Simulation summary

According to r²SCAN, FeIr3 in Pm-3m has a cell volume per atom of 13.8 A^3/atom.

At the r²SCAN level, MgZnO2 in P3m1 (-3% uniaxial strain along [11-20]) shows a cell volume per atom of 11.7 A^3/atom.

According to r2SCAN+D3(BJ), C4H4GaI3N2 in P-1 (remark: doubtful) has a hole conductivity effective mass (directional harmonic mean) of 2.155 mₑ.

At the HSE level, Co3Si in P63/mmc (-1.5% uniaxial strain along [1-100]) shows a cell volume per atom of 9.9 A^3/atom.

At the r²SCAN level, CInMnTi in P63mc shows an elastic constant C13 of 37.91 GPa, an elastic constant C33 of 200.8 GPa, an elastic constant C44 of 82.39 GPa, a maximum spin magnetic moment on a single atom of 3.183 μ_B, a VRH Poisson's ratio of 0.164 and a speed of sound (longitudinal, polycrystalline) of 5.723 km/s.

At the HSE level, Fe8GaP4 in I4/m shows a maximum spin magnetic moment on a single atom of 2.882 μ_B.

At the r²SCAN level, orthorhombic CZGeS shows an E_f of -0.57 eV/atom.

At the SOGGA11 level, AsB8P3Sb4 in C2 shows a me* of 0.28 mₑ.

According to r2SCAN+D3(BJ), titanium(IV) telluride (TiTe2) in P63/mmc has a length of lattice vector a of 3.749 Å, a c-axis length of 13.72 Å, a D_calc of 6.029 g/cc and an average distance from each atom to its closest neighbor of 2.786 Å. Experiment gives TiTe2 (P-3m1) a density of 6.24 g/cm³.

According to GGA-PBEsol, BaInSrZn6 in P-3m1 (P-3m1 order with 100% unlike pairs) has a mean density of states in a window of roughly ±0.4 eV centred on EF of 0.476 states/eV per atom, a polycrystalline shear modulus in the Voigt-Reuss-Hill approximation of 13.10 GPa, a Young's modulus E in the Hill approximation of 36.05 GPa, a maximum phonon frequency at Γ (simulation cell) of 166.9 cm^-1, an energy relative to the ordered P3m1 structure of 0.796 meV atom⁻¹ and a VRH Poisson's ratio of 0.376.

At the r2SCAN+SOC level, In3Ag2Co2Sb3 in P3m1 (-1.2% uniaxial strain along [1-100]) shows a cell volume per atom of 21.2 A^3/atom.

According to BEEF-vdW, S10Sn4V in P-3m1 has a mean density of states in a window of roughly ±0.4 eV centred on EF of 0.221 states/eV per atom, a spin polarisation near the Fermi level of 82.55 % and a maximum spin magnetic moment on a single atom of 1.413 μ_B.

At the GGA-PBEsol level, Co2KSe2 in I4/mmm shows a mean density of states in a window of roughly ±0.2 eV centred on EF of 0.791 states/eV per atom, a spin polarisation near the Fermi level of 31.99 %, a maximum spin magnetic moment on a single atom of 0.790 μ_B, a spin-orbit-induced magnetic anisotropy energy (positive for an easy axis) of -0.223 meV atom⁻¹, a magnetocrystalline anisotropy energy density (positive for an easy axis) of -1.891 MJ/m³ and an orbital moment of the most magnetic element of 0.019 μ_B. Experimentally, it has an ordered moment of 0.6 μB (for Co, powder neutron diffraction).

According to GGA-PBEsol, Ru3Te2 in R32 has a cell volume per atom of 19.1 A^3/atom.

According to HSE, K4NiPdS4 in C2/m has a theoretical direct gap Eg,dir of 2.823 eV.

According to HSE, Nb7O30W6 in P3 has a mean density of states in a window of roughly ±0.4 eV centred on EF of 0.247 states/eV per atom.

According to PET-OMAD-S (machine-learned potential), Cd2STe3Zn2 in R3m has an E_f of -0.38 eV/atom.

At the r²SCAN level, Sr3LaTa2Fe2O12 in P1 (no spin) shows a length of lattice vector a of 5.520 Å, a unit-cell parameter b of 5.538 Å, a c-axis length of 7.797 Å, a D_calc of 7.436 g/cc and an average distance from each atom to its closest neighbor of 2.071 Å.

At the GGA-PBEsol level, strontium copper tungstate (Sr2CuWO6) in C2/m shows a magnetic moment per atom of 0.10 μB per atom.

According to MS2, 1T-titanium(IV) selenide (+0.75% uniaxial strain along [1-100]) has a theoretical energy band gap of 0.00 eV. When unstrained TiSe2 (1T, normal state (1x1x1), P-3m1) is measured, the band gap is 0.08 eV (300 K, ARPES).

At the HSE level, CdSb2 in P-3m1 (remark: doubtful: it includes the strain energy of another functional's geometry) shows an E_f of 0.08 eV/atom.

According to r²SCAN, Sr2ScNbO6 in I4/m (on the lattice of Sr2FeNbO6) has a theoretical energy band gap of 3.65 eV.

According to PET-MAD-S 1.6 (machine-learned potential), ordered Ga0.6Al0.4As in I-4m2 (+1% biaxial strain in the (001) plane) has an E(ε) − E(0) of 1.476 meV atom⁻¹ and an average of the two in-plane principal stresses (tension taken as positive) of 1.025 GPa.

According to HSE06+D3, C8H8O2Se2 in P-1 has a me* of 3.47 mₑ.